Formula  Symmetry  System  Functional  Remark  Result  measured
Y4Hf3  I4/mmm, tetragonal  +3% isotropic strain within the (001) plane  r2SCAN  doubtful: the average over energy may be far from the value at the Fermi level itself, and can even change the other way  density of electronic states g(E) within roughly 0.2 eV on either side of the Fermi level 1.580 states/eV per atom  -
NpRu2Si2  I4/mmm, tetragonal  -  PBEsol  -  density of electronic states g(E) within roughly 0.2 eV on either side of the Fermi level 2.106 states/eV per atom; near-EF spin polarization 74.38 %; maximum local spin moment 3.359 μB  ordered moment 1.5 μB (for Np)
NbWAl2Rh2  Imm2, orthorhombic  same cell size and shape as NbWRu2Rh2  HSE06  -  density of electronic states g(E) within roughly 0.2 eV on either side of the Fermi level 0.663 states/eV per atom  -
TiV2Cr  Immm, orthorhombic  -  PBEsol  -  density of electronic states g(E) within roughly 0.2 eV on either side of the Fermi level 1.308 states/eV per atom; mean Fermi speed 3.027 10⁵ m/s; Hill-averaged shear modulus GH 56.86 GPa; isotropic Young's modulus in the Voigt–Reuss–Hill (VRH) scheme 154.7 GPa; Poisson's ratio (Hill) 0.360; isotropic aggregate VP 6.418 km/s  -
Ag2CaGe  Fm-3m  -  HSE06  -  density of electronic states g(E) within roughly 0.2 eV on either side of the Fermi level 0.156 states/eV per atom; mean Fermi speed 9.454 10⁵ m/s; Hill-averaged shear modulus GH 6.37 GPa; isotropic Young's modulus in the Voigt–Reuss–Hill (VRH) scheme 18.46 GPa; C11 60.41 GPa; C12 59.75 GPa  -
Sr2AgTl  P21/m  -  LDA  -  density of electronic states g(E) within roughly 0.2 eV on either side of the Fermi level 0.857 states/eV per atom  -
SrMgPd2Cd  I-4m2, tetragonal  -  r2SCAN  -  density of electronic states g(E) within roughly 0.2 eV on either side of the Fermi level 0.362 states/eV per atom  -
Fe3IrN  Pm-3m  -  HSE06  -  density of electronic states g(E) within roughly 0.2 eV on either side of the Fermi level 0.374 states/eV per atom; near-EF spin polarization -80.96 %; maximum local spin moment 3.014 μB  -
Ru2NiAl  Fm-3m, cubic  -  r2SCAN  -  density of electronic states g(E) within roughly 0.2 eV on either side of the Fermi level 1.093 states/eV per atom; mean Fermi speed 2.809 10⁵ m/s  -
PtPd2Zn6  C2/m, monoclinic  -2.25% isotropic strain within the (001) plane  PBEsol  -  density of electronic states g(E) within roughly 0.2 eV on either side of the Fermi level 0.265 states/eV per atom; strain-induced change in total energy 4.717 meV/atom; mean in-plane stress σ∥ (positive = tensile) -2.592 GPa  -
Ca6AlGaO2  Fm-3m, cubic  -  HSE06  -  density of electronic states g(E) within roughly 0.2 eV on either side of the Fermi level 0.563 states/eV per atom  -
Ti3MoSi4  Pmmm, orthorhombic  -3% isotropic strain within the (001) plane  r2SCAN  -  density of electronic states g(E) within roughly 0.2 eV on either side of the Fermi level 0.536 states/eV per atom; strain-induced change in total energy 14.75 meV/atom; mean in-plane stress σ∥ (positive = tensile) -5.280 GPa  -
Rb3OsS4  I4/mmm, tetragonal  -  LDA  -  density of electronic states g(E) within roughly 0.2 eV on either side of the Fermi level 0.866 states/eV per atom; maximum local spin moment 0.000 μB  -
YCoIr4  Cmmm, orthorhombic  P = 10 GPa  SCAN  -  density of electronic states g(E) within roughly 0.2 eV on either side of the Fermi level 1.171 states/eV per atom  -
TiTaMo4  Cmmm  -  HSE06  -  density of electronic states g(E) within roughly 0.2 eV on either side of the Fermi level 0.448 states/eV per atom  -
Ag3BiSe4  P-43m, cubic  -  HSE03  -  density of electronic states g(E) within roughly 0.2 eV on either side of the Fermi level 0.328 states/eV per atom  -